formula & symmetry & case & theory & remark & result & measured \\
\hline
SrCaSi & Pnma & biaxially strained by +2% in the (001) plane & r²SCAN & - & length of lattice vector a 8.262 Å; cell parameter along the b axis 5.037 Å; c-axis length 8.959 Å; density 2.775 g/cm^3; average nearest-neighbour interatomic distance 3.120 Å; minimum distance from Sr to its nearest neighbors 3.249 Å & SrCaSi (Pnma): a = 8.108, b = 4.944, c = 9.17 Å (diffraction, on the paper's own axes) \\
MgCdZnTe3 & P3m1 & - & HSE06@PBE & - & calculated smallest direct gap 1.858 eV & - \\
ordered Si0.25Ge0.75O2 & C2 & uniaxially strained by -1% along [010] & GGA-PBE & - & calculated smallest direct gap 3.890 eV & - \\
Mg2Mo2FeO8 & Cmce & - & r²SCAN & - & calculated E_CBM − E_VBM over the mesh k-points only (may exceed the true Eg, taken as 0 if below 0.1 eV) 0.00 eV & - \\
Ge3Si3N8 & Imm2 & - & GGA-PBEsol & - & calculated smallest direct gap 2.086 eV & - \\
Eu2SrP2O8 & R-3m & - & revTPSS & - & net magnetic moment μ 1.08 μB per atom & - \\
matlockite-type BaFI & P4/nmm & uniaxially strained by -1.5% along [110] & GGA-PBE & - & cell volume per atom 30.8 A^3/atom & unstrained BaFI (P4/nmm): volume = 28.74 Å³/atom (diffraction) \\
NbW3Mo2 & Amm2 & +1.5% uniaxial strain along [010] & GGA-PBEsol & - & density of states within about 0.2 eV of the Fermi energy 0.444 states/eV per atom; strain energy per atom 3.542 meV atom⁻¹; longitudinal stress in uniaxial tension (+) or compression (−) 4.953 GPa & - \\
B2NAs & Pm & - & r2SCAN+D3(BJ) & - & calculated bandgap energy 0.00 eV & - \\
MnFePtCo5 & Pmmm & uniaxially strained by -2% along [010] & GGA-PBEsol & - & density of states within about 0.2 eV of the Fermi energy 1.248 states/eV per atom; electron spin polarization in an energy window around EF -38.89 %; largest atomic spin magnetic moment 2.937 Bohr magnetons & - \\
TiTaC2 & P2/m & uniaxially strained by -0.75% along [001] & GGA-PBEsol & - & cell volume per atom 10.4 A^3/atom & - \\
GeZrO4 & R-3m & - & r²SCAN & doubtful: it includes the strain energy of another functional's geometry & formation enthalpy -2.37 eV per atom & - \\
AlAs & - & biaxially strained by -1% in the (001) plane & GGA-PBEsol & - & wavenumber of the lowest-lying optical phonon at the Brillouin zone centre (negative if imaginary) 355.6 cm^-1 & - \\
PbSnSSe & Pmm2 & - & DFT-LDA & - & cell volume per atom 25.5 A^3/atom & - \\
Nb4W3Mo & Pm & - & PET-MAD-S 1.6 (machine-learned potential) & - & cell volume per atom 16.9 A^3/atom & - \\
MnCu2 & Pnma & uniaxially strained by +3% along [100] & GGA-PBE & - & density of states within about 0.4 eV of the Fermi energy 0.649 states/eV per atom; largest atomic spin magnetic moment 3.265 Bohr magnetons; strain energy per atom 3.781 meV atom⁻¹; longitudinal stress in uniaxial tension (+) or compression (−) 2.704 GPa & - \\